Calculated properties

When CdHgZn5Te7 (R3m) is calculated with r²SCAN (remark: without LO-TO splitting), the highest Γ-point phonon frequency is 197 cm⁻¹. We ran r²SCAN on MgAu2SnTe4 (I-4) (remark: without LO-TO splitting) and found that its highest Γ-point phonon frequency is 245 cm⁻¹. We ran PET-OMAD-S (machine-learned potential) on In2AlBAs4 (Amm2) (at 1 GPa) (remark: without LO-TO splitting) and found that its highest Γ-point phonon frequency is 540 cm⁻¹. When K2LiScI2Br4 (I4/m) (+0.75% biaxial strain in the (110) plane) is calculated with GGA-PBEsol (remark: without LO-TO splitting), the highest Γ-point phonon frequency is 264 cm⁻¹. We ran r²SCAN on Hg2ZnSeTe2 (Imm2) (-3.6% uniaxial strain along [100], other dimensions held) (remark: without LO-TO splitting) and found that its highest Γ-point phonon frequency is 191 cm⁻¹. When ScIn2AlN4 (Pmm2) is calculated with r²SCAN (remark: without LO-TO splitting), the highest Γ-point phonon frequency is 655 cm⁻¹. We ran r²SCAN on BaCa2P2 (P-3m1) (-1.5% uniaxial strain along [11-20]) (remark: without LO-TO splitting) and found that its highest Γ-point phonon frequency is 252 cm⁻¹. We ran r²SCAN on CoNi3Al2 (P2/m) (remark: without LO-TO splitting) and found that its highest Γ-point phonon frequency is 357 cm⁻¹. We ran GGA-PBEsol on Cu3CdZn2O6 (P3m1) (remark: doubtful; without LO-TO splitting) and found that its highest Γ-point phonon frequency is 571 cm⁻¹. We ran PET-OMAD-S (machine-learned potential) on GaB2NAs2 (P3m1) (remark: without LO-TO splitting) and found that its highest Γ-point phonon frequency is 890 cm⁻¹. When AcInTe2 (P2_1/m) is calculated with r²SCAN (remark: without LO-TO splitting), the highest Γ-point phonon frequency is 151 cm⁻¹. When Zr2Pd2LiAg (Amm2) is calculated with GGA-PBEsol (remark: without LO-TO splitting), the highest Γ-point phonon frequency is 455 cm⁻¹. When TiO2 (I4/mmm) is calculated with rigid-ion Morse (force field) (remark: without LO-TO splitting), the highest Γ-point phonon frequency is 956 cm⁻¹. Measurements on TiO2 (rutile, P42/mnm) find a highest zone-centre phonon of 826 cm⁻¹ (B2g, highest Raman-active mode). We ran HSE on Y2ZnIn (Amm2) (remark: without LO-TO splitting) and found that its highest Γ-point phonon frequency is 177 cm⁻¹. When VWIrPt (Pmmm) is calculated with HSE (remark: without LO-TO splitting), the highest Γ-point phonon frequency is 236 cm⁻¹. We ran GGA-PBEsol on ZrIr2Ni (P4/mmm) (remark: without LO-TO splitting) and found that its highest Γ-point phonon frequency is 229 cm⁻¹. When SnO2 (I4/m) (on the lattice of PbO2) is calculated with r²SCAN (remark: without LO-TO splitting), the highest Γ-point phonon frequency is 607 cm⁻¹. When unstrained SnO2 (rutile, P42/mnm) is measured, the highest zone-centre phonon is 779.2 cm⁻¹ (powder, Raman). We ran GGA-PBEsol on CuRh2Al4 (Cmmm) (remark: without LO-TO splitting) and found that its highest Γ-point phonon frequency is 374 cm⁻¹. We ran PET-OMAD-S (machine-learned potential) on Hf2HgI2Br2 (C2/m) (remark: without LO-TO splitting) and found that its highest Γ-point phonon frequency is 190 cm⁻¹. When WMo2Se2Te4 (P3m1) (-1% biaxial strain in the (0001) plane) is calculated with rVV10 (remark: without LO-TO splitting), the highest Γ-point phonon frequency is 278 cm⁻¹. We ran GGA-PBEsol on Ag2BiAsO6 (C2) (-1.2% uniaxial strain along [100]) (remark: without LO-TO splitting) and found that its highest Γ-point phonon frequency is 608 cm⁻¹. When PbSnO3 (C2/m) is calculated with GGA-PBEsol (remark: without LO-TO splitting), the highest Γ-point phonon frequency is 663 cm⁻¹. When GdNbO4 (I4_1/amd) is calculated with SevenNet-l3i5 (machine-learned potential) (remark: without LO-TO splitting), the highest Γ-point phonon frequency is 865 cm⁻¹. We ran GGA-PBEsol on V6NiPt (Pm-3) (remark: without LO-TO splitting) and found that its highest Γ-point phonon frequency is 313 cm⁻¹. When Li4CuBr5 (R3m) is calculated with vdW-DF-cx (remark: without LO-TO splitting), the highest Γ-point phonon frequency is 380 cm⁻¹. We ran r²SCAN+D3(BJ) on In2Sb2S3Se3 (R3m) (+1% biaxial strain in the (0001) plane) (remark: without LO-TO splitting) and found that its highest Γ-point phonon frequency is 271 cm⁻¹. When Sr2GeN2F2 (P-3m1) is calculated with GGA-PBEsol (remark: without LO-TO splitting), the highest Γ-point phonon frequency is 993 cm⁻¹. We ran SevenNet-0 (machine-learned potential) on NbNi2Ga (P4/mmm) (remark: without LO-TO splitting) and found that its highest Γ-point phonon frequency is 204 cm⁻¹. When Sr2Y2O5 (C2/m) is calculated with r²SCAN (remark: without LO-TO splitting), the highest Γ-point phonon frequency is 532 cm⁻¹. We ran GGA-PBEsol on AuAsS (Pnma) (remark: without LO-TO splitting) and found that its highest Γ-point phonon frequency is 349 cm⁻¹. When Pb7SnS8 (Fm-3m) is calculated with GGA-PBEsol (remark: without LO-TO splitting), the highest Γ-point phonon frequency is 237 cm⁻¹. When stannite Cu2ZnSnS4 (+2.25% uniaxial strain along [100]) is calculated with LDA (remark: without LO-TO splitting), the highest Γ-point phonon frequency is 347 cm⁻¹. As measured, unstrained Cu2ZnSnS4 (I-4) has a highest zone-centre phonon of 352 cm⁻¹ (single crystal, polarised Raman scattering).